[B3PW91] AgInC4N4 [P-43m], at 1.5 GPa: theoretical electronic band gap = 6.00 eV
[PBEsol] SrCaAu2Zn [Imm2]: E_f = -0.60 eV per atom
[PBE0] gallium bismuth sulfide GaBiS3 [P21/m]: volume per atom = 24.4 Å³ per atom
[PBEsol] TaPtGa [F-43m]: volume per atom = 17.9 Å³ per atom
[AM05] Ga2S2Te [I41md]: E_f = -0.58 eV per atom
[r²SCAN] lithium bismuth sulfide Li3BiS4 [I-42m]: E_f = -0.88 eV per atom
[LDA] tin selenide SnSe [P63mc], at the lattice parameters of GeSe (remark: without LO-TO splitting): highest phonon wavenumber at q = 0 (without LO–TO splitting) = 235 cm^-1
[r²SCAN-L] Hf3TaCN3 [Pmm2] (remark: doubtful: the k-mesh, or the interpolation on it, may be too coarse): density of states N(E) averaged over approximately EF ± 0.2 eV = 0.297 states/eV per atom
[r²SCAN] Ba2ZnO2Br2 [C2/m]: unit-cell edge length a = 11.83 Å, lattice constant b = 4.251 Å, length of lattice vector c = 8.203 Å, calculated density = 5.036 g/cm3, mean distance to the closest neighbouring atom = 2.448 Å, β (conventional cell) = 121.8 °
[r²SCAN+rVV10] IrNiSb [P4/nmm]: volume per atom = 15.3 Å³ per atom
[PET-OMAD-S (machine-learned potential)] cubic GaSb, at 3 GPa (remark: without LO-TO splitting): highest phonon wavenumber at q = 0 (without LO–TO splitting) = 230 cm^-1; vs observed: GaSb (F-43m): highest zone-centre phonon 226 cm⁻¹ (by Raman scattering, on a bulk sample)
[PBEsol] lithium nitride Li3N [Pm-3m], uniaxially strained by +3% along [001]: calculated density = 0.982 g/cm3, mean distance to the closest neighbouring atom = 1.940 Å, min. Li–1NN distance = 1.925 Å, maximum first-shell bond length around lithium = 1.986 Å, avg. transverse strain εT = -0.145 %; vs observed: unstrained Li3N (P6/mmm): density 1.3 g/cm³
[HSE06+D3(BJ)] HgI2-type ZnCl2: theoretical electronic band gap = 5.38 eV
[PBEsol] Ga8PAs6Sb [R3m]: elastic constant C44 = 36.68 GPa, Hill-averaged Poisson ratio = 0.249, Vickers hardness (empirical model) = 6.132 GPa, polycrystalline longitudinal sound velocity = 4.822 km/s, transverse sound velocity vt of the polycrystalline aggregate = 2.788 km/s, Debye temperature from elastic constants = 323.8 K
[LDA] InGaSe2 [P3m1], at 2 GPa: volume per atom = 24.4 Å³ per atom
[r²SCAN0] ordered Hg0.5Zn0.5O [R3m]: volume per atom = 14.0 Å³ per atom
[rVV10] SnSb2Te4 [R-3m], biaxially strained by +2.4% in the (0001) plane, cell otherwise fixed: E_strain = 10.57 meV/atom, avg. in-plane stress (+ = tension) = 1.963 GPa
[HISS] sodium rhodium sulfide NaRhS2 [R-3m] (remark: doubtful): electron effective mass m* = 0.40 mₑ
[MACE-MPA-0 (machine-learned potential)] Ti3MoW2Ge2Si [Amm2]: transverse sound velocity vt of the polycrystalline aggregate = 3.119 km/s, Debye temperature from elastic constants = 415.6 K
[TM] strontium nickel oxide SrNiO3 [Pm-3m]: volume per atom = 11.1 Å³ per atom
[PBEsol] La-Cu-Zn-Ga compound LaCuZnGa2 [I-4m2]: density of states N(E) averaged over approximately EF ± 0.2 eV = 0.394 states/eV per atom, G_VRH = 47.14 GPa, VRH-averaged elastic modulus E = 120.4 GPa, elastic constant C11 = 164.1 GPa, elastic constant C12 = 38.40 GPa, elastic constant C13 = 68.88 GPa
[r²SCAN] La-Zn-In compound La2ZnIn3 [Cm]: volume per atom = 27.1 Å³ per atom
[LDA] chalcopyrite CdSnAs2, under biaxial strain of +1.6% in the (110) plane: min. optical phonon freq. at Γ (imag. as negative) = 46.26 cm^-1
[Stillinger-Weber (force field)] ordered CdS0.25Se0.75 [P-4m2]: volume per atom = 26.9 Å³ per atom
[r²SCAN] zirconium vanadium germanide ZrVGe [P4/nmm] (remark: without LO-TO splitting): highest phonon wavenumber at q = 0 (without LO–TO splitting) = 313 cm^-1
[HSE06] Cu2ZnSiS2Se2 [Fmm2] (remark: without LO-TO splitting): highest phonon wavenumber at q = 0 (without LO–TO splitting) = 476 cm^-1
[DD-r²SCANH] calcium yttrium gold oxide Ca2YAuO6 [Fm-3m]: theoretical smallest direct gap = 4.260 eV
[mBJ] YAgOSe [R-3m]: theoretical electronic band gap = 1.81 eV
[LDA] Pb6SSe5 [C2/m] (remark: doubtful): electron effective mass m* = 0.12 mₑ
[rMS-RPBEl] platinum gallium phosphide Pt5GaP [P4/mmm], uniaxially strained by -4.5% along [110]: density of states N(E) averaged over approximately EF ± 0.2 eV = 0.208 states/eV per atom, E_strain = 37.75 meV/atom, uniaxial stress σ (positive in tension) = -18.98 GPa
[MACE-MPA-0 (machine-learned potential)] V-Ta-Sn compound V2TaSn [Cmcm]: min. optical phonon freq. at Γ (imag. as negative) = 78.38 cm^-1
[WC] sodium iron bromide Na2FeBr4 [Cmmm] (remark: doubtful: it includes the strain energy of another functional's geometry): E_f = -1.15 eV per atom